DFT results

As measured, In2O3 (R-3c) has a volume of 12.61 Å³/atom (diffraction).
Q: What does DFT-PBEsol give for In2O3 (C2/m)?
A: The average volume per atom is 12.2 Å^3/atom.

In experiments on unstrained Ni3Sn (P63/mmc), the volume is 12.89 Å³/atom (diffraction).
Q: What does vdW-DF3-opt1 give for D019 Ni3Sn (+0.8% biaxial strain in the (0001) plane)?
A: The average volume per atom is 12.6 Å^3/atom.

When unstrained Ta3Au (Pm-3n) is measured, the volume is 17.78 Å³/atom (diffraction).
Q: What does EAM (force field) give for A15 Ta3Au (+0.5% uniaxial strain along [001])?
A: The average volume per atom is 19.0 Å^3/atom.

Task: estimate the LC-ωPBE result for MgPb2SnSe4 (P2/m, no. 10).
Answer: average volume per atom 26.2 Å^3/atom

Task: estimate the DFT (LDA) result for ordered Al0.5In0.5Te (Cm, no. 8).
Answer: average volume per atom 26.8 Å^3/atom

Q: What does HSE06+D3(BJ) give for CoAsO4 (C2/m, no. 12) (at 6 GPa)?
A: The average volume per atom is 9.3 Å^3/atom.

Task: estimate the rVV10 result for NbSn3S8 (P-3m1, no. 164) (at 0.5 GPa).
Answer: average volume per atom 22.8 Å^3/atom

Task: estimate the PET-OMAD-S (machine-learned potential) result for Sr2SH2 (P-3m1).
Answer: average volume per atom 20.4 Å^3/atom

Q: What does r2SCAN+SOC give for Mg2Cu3Sb (P-3m1, no. 164)?
A: The average volume per atom is 16.2 Å^3/atom.

Q: What does DFT-PBEsol give for Na5F4Br (I4/m, no. 87)?
A: The average volume per atom is 15.5 Å^3/atom.

Measurements on BaNiO3 (P63mc) find a volume of 13.20 Å³/atom (diffraction).
Q: What does PBEsol+U give for BaNiO3 (P6_3mc, no. 186)?
A: The average volume per atom is 13.0 Å^3/atom.

Task: estimate the PET-OMat-S (machine-learned potential) result for SrCaTi2N4 (P4mm, no. 99).
Answer: average volume per atom 14.2 Å^3/atom

Q: What does DFT-PBEsol give for CdHOF (Pmn2_1, no. 31)?
A: The average volume per atom is 11.4 Å^3/atom.

In the lab, AgInSe2 (I-42d) shows a volume of 27.27 Å³/atom (diffraction).
Q: What does DFT-PBEsol give for AgInSe2 (P3m1)?
A: The average volume per atom is 27.6 Å^3/atom.

Task: estimate the SevenNet-0 (machine-learned potential) result for La4Ir4NiPd (C2/m, no. 12).
Answer: average volume per atom 22.1 Å^3/atom

Task: estimate the DFT (r2SCAN) result for BaAuIn3 (I4mm, no. 107).
Answer: average volume per atom 27.9 Å^3/atom

Task: estimate the DFT (r2SCAN) result for half-Heusler MgPtSn.
Answer: average volume per atom 20.8 Å^3/atom

Q: What does PBEsol+D3(BJ) give for Rb2SrCdCl6 (Fm-3m, no. 225)?
A: The average volume per atom is 30.1 Å^3/atom.

Q: What does hybrid DFT (HSE06) give for ordered Al2Se2.5S0.5 (P1, no. 1)?
A: The average volume per atom is 24.8 Å^3/atom.

Experimentally, Cr3Pt (Pm-3n) at ambient pressure has a volume of 13.08 Å³/atom (diffraction).
Q: What does MS-B86bl give for A15 Cr3Pt (at 6 GPa)?
A: The average volume per atom is 12.0 Å^3/atom.

In experiments on NO2 (P21/c) at ambient pressure, the volume is 13.54 Å³/atom (228 K, diffraction).
Q: What does optB86b-vdW give for NO2 (P-1, no. 2) (at 2 GPa)?
A: The average volume per atom is 11.5 Å^3/atom.

Q: What does PET-OMat-S (machine-learned potential) give for GaAl2As3 (C222_1, no. 20)?
A: The average volume per atom is 23.6 Å^3/atom.

Q: What does hybrid DFT (HSE06) give for La3N2Se (C2/m, no. 12)?
A: The average volume per atom is 21.3 Å^3/atom.

Q: What does vdW-DF-cx give for V2Pt3Pd (Pmm2, no. 25)?
A: The average volume per atom is 14.2 Å^3/atom.